Simulation summary

the study of adsorption in HSE06+D4 (starting from r2SCAN's structures) predicts that a hexagonal Au5Pm3(11-21) slab (space group P-62m) has a H adsorption energy (HSE06+D4) of -0.57 eV, an E_ads of CO (HSE06+D4) of -1.84 eV and a HSE06+D4 adsorption energy difference ΔE_H* − ΔE_CO* of 1.27 eV.

r2SCAN meta-GGA predicts that Y2ThIr (space group Pnma) has a ρ of 8.81 g/cm³, an energy relative to competing phases of 2 meV/atom, an E_coh per atom of 5.92 eV atom⁻¹ and a DOS at the Fermi level of 1.04 per eV per atom.

r2SCAN+rVV10 predicts that trigonal F6Mg2Pb (space group P-31m) has an energy of the self-trapped hole level above the valence band maximum of 3.00 eV and an energy gain upon hole self-trapping of 1.191 eV.

HSE06 with spin-orbit coupling gives CuAu-I ordered InGaAs2 (space group P-4m2) a minimum direct gap minus fundamental gap from HSE06 with spin-orbit coupling of 0.00 eV and a decrease in the HSE06 bandgap on including SOC of 0.12 eV.

r2SCAN meta-GGA predicts that tetragonal As2Rh2Sr (space group I4/mmm) has a volume of 19.9 Å³ per atom.

r2SCAN+rVV10 gives δ-O3SiSr (remark: or more) a mh* along the heaviest direction of 50 m₀.

r2SCAN meta-GGA gives tetragonal MoNb2Si (space group P42/nbc) (nonmagnetic calculation) a calculated electronic band gap of 0.00 eV.

r2SCAN+rVV10 gives Tl2PbW2O8 (space group R-3m) a magnetic moment of 0.00 μB/atom.

r2SCAN meta-GGA predicts that tetragonal InMn4Ti5 (space group P4/mmm) (remark: the magnetic order is undecided) has a largest site-resolved magnetic moment of 2.43 μB, a spontaneous magnetization of 0.17 T and an absolute value of the spin polarization at EF of 52 %.

r2SCAN meta-GGA predicts that tetragonal ordered Cd0.2Zn0.8Se (space group I-4m2) has a B0 of 62 GPa.

a search for hops corrected in HSE06 (with a learned potential, which alone relaxed some or all structures) gives kagome-staircase Mn3O8V2 a lowest barrier to long-range interstitial H migration with the HSE06 hybrid functional of 0.494 eV.

r2SCAN meta-GGA predicts that rhombohedral AsO64Sr24V15 (space group R3m) has a ρ of 4.51 g/cm³, an energy relative to competing phases of 0 meV/atom and an E_coh per atom of 5.95 eV atom⁻¹.

r2SCAN meta-GGA predicts that a Co7Mo6 mu phase(10-11) slab has a γ_surf of 2.97 J/m2.

r2SCAN meta-GGA gives ScTaN2 (space group P4/mmm) a shear elastic modulus of 179 GPa and a Young's modulus of 445 GPa.

r2SCAN meta-GGA predicts that tetragonal ordered Hf0.8Zr0.2C (space group I4/m) has a ρ of 11.40 g/cm³, an energy relative to competing phases of 3 meV/atom, an E_coh per atom of 7.99 eV atom⁻¹ and a DOS at the Fermi level of 0.12 per eV per atom.

r2SCAN meta-GGA predicts that orthorhombic Cu4Ge4Tm3 (space group Immm) has a ΔEf of -0.69 eV atom⁻¹.

r2SCAN+rVV10 predicts that orthorhombic La4P3S (space group Cmmm) (remark: 100% if the elements aren't told apart) has a fraction of the Wulff shape covered by the predominant {hkl} family of 67 %.

r2SCAN+rVV10 gives Sc(SeO3)Cl (space group Pnma) a ρ of 3.61 g/cm³, an energy relative to competing phases of -64 meV/atom and an E_coh per atom of 4.95 eV atom⁻¹.

r2SCAN meta-GGA predicts that rhombohedral Mg3O6Ru (space group R-3) has a ρ of 4.20 g/cm³, an energy relative to competing phases of 59 meV/atom, an E_coh per atom of 4.96 eV atom⁻¹ and a DOS at the Fermi level of 0.31 per eV per atom.

In experiments on O9V5 (P-1), the formation enthalpy is -3393 kJ/mol (powder, 298.15 K, combustion calorimetry). r2SCAN+rVV10 gives Magnéli phase O9V5 a ΔEf of -2.72 eV atom⁻¹.

r2SCAN meta-GGA gives the (103) surface of Mg4CdTl3 (space group P4/mmm) a γ_surf of 0.50 J/m2.

r2SCAN meta-GGA predicts that CrNi3Sb4 (space group P-3m1) has a ΔEf of -0.21 eV atom⁻¹.

r2SCAN+rVV10 predicts that a S interstitial in monoclinic In2Sc3Te6 (space group C2/m) has a change in cell volume induced by one extra sulfur atom of 38.4 Å3 and a Δμ_tot of the cell upon incorporation of a single S atom of 0.00 μB.

the study of a defect in HSE06 (with r2SCAN+rVV10's lattice and size correction) predicts that a S interstitial in monoclinic O5Sn2W (space group P21/c) has a donor level below the CBM (HSE06) of 1.97 eV and a defect acceptor ionization energy EA − EV calculated with HSE06 of 2.24 eV.